{"formula": "FeNb5O14", "sg": "P-1", "xc": "hybrid DFT (HSE06)", "volume [Å3/atom]": 13}
{"formula": "SnSiF", "sg": "P-3", "xc": "r2SCAN+rVV10", "volume [Å3/atom]": 22}
{"formula": "Sc2Re", "sg": "R-3m", "xc": "DFT (r2SCAN)", "volume [Å3/atom]": 20}
{"formula": "BiNiO2F", "sg": "Imma", "xc": "r2SCAN+rVV10", "volume [Å3/atom]": 12}
{"formula": "Y2Zn2O5", "sg": "Pnma", "xc": "DFT (r2SCAN)", "volume [Å3/atom]": 14}
{"formula": "ZnScO", "sg": "P3", "xc": "DFT (r2SCAN)", "volume [Å3/atom]": 14}
{"formula": "ZrO2", "sg": "P4/n", "experimental value": "ZrO2 (P21/c): volume = 11.88 Å³/atom (diffraction)", "xc": "DFT (r2SCAN)", "volume [Å3/atom]": 11}
{"formula": "AlGeBO5", "sg": "Pnnm", "xc": "r2SCAN+U", "volume [Å3/atom]": 10}
{"formula": "Zn3Mo2N4", "sg": "R3m", "case": "no spin", "xc": "DFT (r2SCAN)", "volume [Å3/atom]": 11}
{"formula": "Sr3AuPO2", "sg": "Pbcm", "xc": "DFT (r2SCAN)", "volume [Å3/atom]": 22}
{"formula": "Ga4Ge3", "sg": "P-4m2", "xc": "DFT (r2SCAN)", "volume [Å3/atom]": 20}
{"formula": "FeSnSe3", "sg": "P-1", "xc": "HSE06+D3", "volume [Å3/atom]": 22}